Simulation summary

Formula  Space group  Method  Result  measured
Zr$_3$Mn$_2$Pt  P4/mmm  r²SCAN  max. atomic-sphere spin moment m$_s$ 3.50 μB  -
Mn$_3$Ti$_3$Sn$_2$O$_{16}$  Cm  r2SCAN+U  m$_e$* 4.30 m_e  -
HfTi2SnC  P4/mmm  r²SCAN  cell volume per atom 16.3 Å^3/atom  -
C$_{14}$H$_{21}$NO$_2$S  P1  r2SCAN+rVV10  mean Bader charge on carbon atoms 0.00 e; mean Bader charge on hydrogen atoms 0.05 e; mean Bader charge on oxygen atoms -1.39 e; mean Bader charge on nitrogen atoms -1.43 e; mean Bader charge on sulfur atoms 3.20 e  -
phosgenite-type lead bromocarbonate  -  r²SCAN  V$_{zz}$ at the Pb nucleus -19.7 ×10²¹ V/m²; quadrupole asymmetry parameter for lead 0.22; V$_{zz}$ at the C nucleus 2.85 ×10²¹ V/m²; quadrupole asymmetry parameter for carbon 0.21  -
Mn$_2$VAl  P4/mmm  r²SCAN  avg. Bader vol. (Mn) 15.5 Å3; avg. Bader vol. (V) 11.9 Å3; avg. Bader vol. (Al) 13.1 Å3  -
Ca3FeN3  Cmcm  HSE06  computed smallest direct band-gap energy E$_g$,dir 1.69 eV  -
Pb$_3$SnBr$_6$Cl$_2$  C2/m  r2SCAN+rVV10  conduction-band density-of-states effective mass 0.49 m_e; effective DOS N$_c$ (T = 300 K) 8.6e+18 cm^-3; energy distance from the lowest conduction band to the next 0.12 eV; effective hole mass 1.2 m_e; DOS effective mass m*$_{DOS}$ (holes) 1.3 m_e; effective DOS N$_v$ (T = 300 K) 3.8e+19 cm^-3  -
BaBi2B4O10  P21/c  r2SCAN shifted to the HSE06 gap  direct absorption edge (α = 1 μm⁻¹) 4.83 eV; computed absorption onset relative to the band gap 0.13 eV; direct absorption edge (α = 10 μm⁻¹) 5.19 eV; direct optical absorption coefficient α at λ = 589 nm 0.00 per μm; ideal PCE at 0.5 μm absorber thickness (direct transitions only) 0.0 %  -
Pa2CoC2  I4/mmm  r²SCAN  mean Bader charge on protactinium atoms 1.92 e; mean Bader charge on cobalt atoms -0.34 e; mean Bader charge on carbon atoms -1.75 e  -
half-Heusler LaPdBi  -  HSE06  computed smallest direct band-gap energy E$_g$,dir 0.96 eV; computed band-gap energy (incl. SOC) 0.24 eV; computed spin-orbit-corrected direct band-gap energy 0.76 eV  band gap = 0.05 eV (polycrystal, Arrhenius slope of high-temperature resistivity)
Ac$_3$Ni$_2$AlO$_9$  P$\bar{3}$m1  r2SCAN+U  Al–O nearest-neighbor distance 1.91 Å; Ni–O nearest-neighbor distance 1.96 Å; Ac–O nearest-neighbor distance 2.75 Å  -
C$_4$H$_{11}$N$_9$O$_8$  P$\bar{1}$  r2SCAN + spin-orbit coupling  SOC-induced valence-band spin splitting 0.00 meV; coefficient α of the SOC-induced valence-band spin splitting 0.00 eV Å; spin-splitting energy ΔE (CB) 0.00 meV; SOC-induced spin-splitting parameter α (conduction band) 0.00 eV Å  -
Cs3YPu2Se6  C2/m  r2SCAN+rVV10 shifted to the HSE06 gap  computed absorption onset relative to the band gap 0.21 eV; direct absorption edge (α = 10 μm⁻¹) 3.57 eV; direct optical absorption coefficient α at λ = 589 nm 0.00 per μm; ideal PCE at 0.5 μm absorber thickness (direct transitions only) 9.7 %  -
Y$_3$Ga$_4$Al$_2$  C2/m  r²SCAN  ρλ product along the least favorable axis 23.8 ×10⁻¹⁶ Ω m²  -
RbBiSe2  R-3m  r2SCAN+rVV10  m$_h$ (∥ ab) 0.94 m_e; hole effective mass along the c axis 7.3 m_e  -